Formula	Space group	Functional	Result	experimental value
Hf4NbMo	Cmmm	r2SCAN	density 12.31 g/cm³; mean distance to the nearest neighbour 2.845 Å; lattice constant a 4.887 Å; lattice constant b 14.86 Å; lattice constant c 3.354 Å; mean distance from Hf to its 12 nearest neighbours 3.120 Å	-
In$_6$Te$_5$S	Cm	r²SCAN+D3(BJ)	density 5.429 g/cm³; mean distance to the nearest neighbour 2.731 Å; lattice constant a 7.357 Å; lattice constant b 12.74 Å; lattice constant c 9.206 Å; β of the conventional cell 105.5 °	-
Nb$_5$TaC$_3$N$_3$	P3m1	r2SCAN	density 9.191 g/cm³; mean distance to the nearest neighbour 2.211 Å; lattice constant a 3.029 Å; lattice constant c 16.46 Å; mean distance from the Ta site to its 6 nearest neighbours 2.214 Å	-
potassium indium gallium sulfide K$_2$InGaS$_4$	I$\bar{4}$	r2SCAN	density 3.000 g/cm³; mean distance to the nearest neighbour 2.525 Å; lattice constant a 7.071 Å; lattice constant c 8.658 Å; mean distance from the K site to its 4 nearest neighbours 3.150 Å	-
Ti3C	R-3c	r2SCAN	density 4.491 g/cm³; mean distance to the nearest neighbour 2.110 Å; lattice constant a 5.209 Å; lattice constant c 14.69 Å; mean distance from the C site to its 6 nearest neighbours 2.110 Å	-
NbVNi2	Imma	r2SCAN	density 8.261 g/cm³; mean distance to the nearest neighbour 2.497 Å; lattice constant a 4.320 Å; lattice constant b 4.338 Å; lattice constant c 11.21 Å; mean distance from Nb to its 14 nearest neighbours 2.787 Å	-
GaAl$_3$P$_3$Sb	Amm2	HSE06	density 3.366 g/cm³; mean distance to the nearest neighbour 2.408 Å; lattice constant a 3.992 Å; lattice constant b 7.995 Å; lattice constant c 11.29 Å; mean distance from P to its 4 nearest neighbours 2.409 Å	-
Ru$_3$Al$_5$ intermetallic	Amm2	r2SCAN	density 6.430 g/cm³; mean distance to the nearest neighbour 2.561 Å; lattice constant a 2.974 Å; lattice constant b 7.088 Å; lattice constant c 10.73 Å; mean distance from the Ru site to its 12 nearest neighbours 2.720 Å	-
Hf5Ni3	P4/mmm	PBEsol	density 13.07 g/cm³; mean distance to the nearest neighbour 2.728 Å; lattice constant a 3.143 Å; lattice constant c 13.74 Å; mean distance from the Hf site to its first shell of neighbours 2.981 Å	-
SnGe$_2$SiS$_8$	P$\bar{4}$	PBEsol	density 3.156 g/cm³; mean distance to the nearest neighbour 2.204 Å; lattice constant a 5.602 Å; lattice constant c 9.195 Å; mean distance from the S site to its 2 nearest neighbours 2.255 Å	-
lithium yttrium palladium silicide LiYPdSi	F$\bar{4}$3m	r2SCAN	density 5.750 g/cm³; mean distance to the nearest neighbour 2.785 Å; lattice constant a 6.432 Å; mean distance from the Si site to its 8 nearest neighbours 2.785 Å	-
YCu$_2$Al$_3$ intermetallic	P6/mmm	PBEsol	density 5.066 g/cm³; mean distance to the nearest neighbour 2.610 Å; lattice constant a 5.293 Å; lattice constant c 4.011 Å; mean distance from the Y site to its 18 nearest neighbours 3.232 Å	-
In2Al2PAs3	Cm	r2SCAN	density 4.498 g/cm³; mean distance to the nearest neighbour 2.488 Å; lattice constant a 15.35 Å; lattice constant b 4.113 Å; lattice constant c 7.121 Å; β of the conventional cell 117.6 °	-
Hf$_3$ZrN$_2$S$_2$	P3m1	r2SCAN	density 10.27 g/cm³; mean distance to the nearest neighbour 2.349 Å; lattice constant a 3.362 Å; lattice constant c 11.87 Å; mean distance from the N site to its 6 nearest neighbours 2.262 Å	-
Ge$_2$TeSe$_6$	C2/m	r²SCAN+rVV10	density 5.617 g/cm³; mean distance to the nearest neighbour 2.592 Å; lattice constant a 16.23 Å; lattice constant b 3.699 Å; lattice constant c 7.585 Å; β of the conventional cell 104.3 °	-
anti-K2NiF4-type Ca$_4$Bi$_2$O	-	r2SCAN	density 5.330 g/cm³; mean distance to the nearest neighbour 2.711 Å; lattice constant a 4.736 Å; lattice constant c 16.51 Å; mean distance from the Ca site to its first shell of neighbours 3.062 Å	a = 4.719 Å